Computed values

- CuAg$_5$Au$_6$ (Immm, orthorhombic): r2SCAN+rVV10 cell volume per atom 16.6 Å^3/atom
- ordered RhMo$_{0.5}$W$_{0.5}$O$_5$ (Pmm2, orthorhombic): MACE-MPA-0 (machine-learned potential) cell volume per atom 12.0 Å^3/atom
- SnTiHf$_2$Te$_2$S$_6$ (Pm, monoclinic): r2SCAN+D3(BJ) cell volume per atom 24.5 Å^3/atom
- Ru$_2$MoNb$_3$ (P4/mmm, tetragonal): r²SCAN cell volume per atom 16.1 Å^3/atom
- Sn$_3$Ge$_4$C (P3m1, trigonal): GGA-PBEsol cell volume per atom 23.8 Å^3/atom
- Hf$_2$S (P6$_3$/mmc, hexagonal): r²SCAN cell volume per atom 19.4 Å^3/atom
- ST12 Si: MACE-MPA-0 (machine-learned potential) cell volume per atom 18.0 Å^3/atom; vs experimental value: Si (Fd-3m): volume 20.02 Å³/atom (300 K, diffraction)
- InAg$_2$Mg (Fm$\bar{3}$m, cubic): r²SCAN cell volume per atom 18.7 Å^3/atom
- Sn$_3$Se$_2$S$_2$ (P$\bar{1}$, triclinic): GGA-PBEsol cell volume per atom 26.1 Å^3/atom
- Sn3Ge2 (Imm2): GFN1-xTB (tight binding) cell volume per atom 28.9 Å^3/atom
- BiGa$_2$SbS$_4$ (P2/m, monoclinic): GGA-PBEsol cell volume per atom 21.8 Å^3/atom
- Mo4W2Si3 (C2): GGA-PBEsol cell volume per atom 17.4 Å^3/atom
- Sr2ZnSbP (Ima2): MACE-MPA-0 (machine-learned potential) cell volume per atom 29.0 Å^3/atom
- CuLi4 (I4/m): r²SCAN cell volume per atom 15.9 Å^3/atom
- Sr$_4$PBr$_5$ (C2/m, monoclinic): HSE cell volume per atom 36.5 Å^3/atom
- PdZnIr$_2$La$_2$ (C2/m, monoclinic): BEEF-vdW cell volume per atom 20.0 Å^3/atom
- wolframite-type MoMgO$_4$: HSE cell volume per atom 10.8 Å^3/atom; vs experimental value: MoMgO4 (C2/m): volume 13.23 Å³/atom (293 K, diffraction)
- ordered InAs$_{0.375}$Sb$_{0.625}$ (Cm, monoclinic): GGA-PBEsol cell volume per atom 32.2 Å^3/atom
- CuAu$_8$ (I4/mmm, tetragonal): r²SCAN cell volume per atom 16.9 Å^3/atom
- In$_3$PtSc$_4$ (P4/mmm, tetragonal): r²SCAN cell volume per atom 21.2 Å^3/atom
- RhNi3 (Pm-3m): SevenNet-0 (machine-learned potential) cell volume per atom 11.8 Å^3/atom
- BaCdSeSO8 (P1): r²SCAN cell volume per atom 14.1 Å^3/atom
- IrFe$_2$ (C2/m, monoclinic): SevenNet-0 (machine-learned potential) (remark: doubtful: it relaxed to a cell whose proportions differ from the given one's by over 8%) cell volume per atom 11.8 Å^3/atom
- Fe$_2$ScGeC (Cmcm, orthorhombic): HSE (remark: doubtful) cell volume per atom 13.6 Å^3/atom